Calculations on Au2BiAsO8 (No. 5) (+2% [100] uniaxial strain) with DFT-PBE yield an atomic volume of 17.2 Å³/atom. With DFT-PBE, we obtain for InAl3Sb4 (No. 38) an atomic volume of 31.7 Å³/atom. Calculations on WMoS3Se (No. 156) (under biaxial strain of +1% in the (0001) plane) with PBE+D3(BJ) yield an atomic volume of 18.2 Å³/atom. With DFT-PBEsol, we obtain for Pt2GeSi (No. 31) an atomic volume of 15.6 Å³/atom. Calculations on Cu2ZrP2 (No. 164) with PET-OMAD-S (machine-learned potential) yield an atomic volume of 15.0 Å³/atom. With DFT-PBE, we obtain for HT-clinoenstatite magnesium metasilicate an atomic volume of 10.6 Å³/atom. Experiment gives MgSiO3 (Pbca) a volume of 10.42 Å³/atom (diffraction). With PBE+D3(BJ), we obtain for WSeTe (No. 186) (-1% [11-20] uniaxial strain) an atomic volume of 21.8 Å³/atom. With DFT (LDA), we obtain for silver aluminium telluride (No. 38) (at 2 GPa) an atomic volume of 24.7 Å³/atom. Experimentally, AgAlTe2 (I-42d) at ambient pressure has a volume of 29.31 Å³/atom (diffraction). Calculations on titanium mononitride with SCAN yield an atomic volume of 9.5 Å³/atom. In the lab, it shows a volume of 9.49 Å³/atom (diffraction). With DFT-PBEsol, we obtain for V2WN3 (No. 190) an atomic volume of 9.0 Å³/atom. With DFT (LDA), we obtain for Cd2STe (No. 115) (under biaxial strain of +1.5% in the (110) plane) an atomic volume of 27.9 Å³/atom. Calculations on niobium diphosphide (No. 191) with DFT-PBEsol yield an atomic volume of 14.3 Å³/atom. Calculations on PtNi5 (No. 47) with DFT-PBE yield an atomic volume of 11.8 Å³/atom. With DFT (LDA), we obtain for LiSbS2 (No. 15) (+1.6% [010] uniaxial strain) an atomic volume of 19.4 Å³/atom. Calculations on Nb2Ti3N5 (No. 139) with PET-OMat-S (machine-learned potential) yield an atomic volume of 10.3 Å³/atom. With DFT-PBE, we obtain for MnPO4 (Cmcm) (-1% biaxial strain in the (001) plane) an atomic volume of 11.1 Å³/atom. With GFN1-xTB (tight binding), we obtain for SiGe5C2 (No. 156) an atomic volume of 19.2 Å³/atom. With EAM (force field), we obtain for Ta6Mo (No. 12) (+1% [010] uniaxial strain) an atomic volume of 17.7 Å³/atom. Calculations on BiO2 (P42/mnm) (at 4 GPa) with DFT-r2SCAN yield an atomic volume of 15.0 Å³/atom. Experimentally, BiO2 (P21/m) at ambient pressure has a volume of 23.80 Å³/atom (298 K, diffraction). Calculations on magnesia (No. 123) with DFT (LDA) yield an atomic volume of 14.9 Å³/atom. As measured, MgO (Fm-3m) has a volume of 9.34 Å³/atom (296 K, diffraction). Calculations on tantalum mononitride (No. 194) with LAK yield an atomic volume of 10.9 Å³/atom. In experiments on TaN (P63/mmc), the volume is 9.89 Å³/atom (diffraction). Calculations on NbZr2O6 (No. 164) (under biaxial strain of +1.2% in the (0001) plane) with WC yield an atomic volume of 10.8 Å³/atom. Calculations on ZrSi3O8 (No. 143) with PET-OMAD-S (machine-learned potential) yield an atomic volume of 18.6 Å³/atom. Calculations on cristobalite-type boron arsenate (under biaxial strain of +3% in the (001) plane) with optB86b-vdW yield an atomic volume of 11.8 Å³/atom. Experiment gives unstrained BAsO4 (I-4) a volume of 11.26 Å³/atom (diffraction).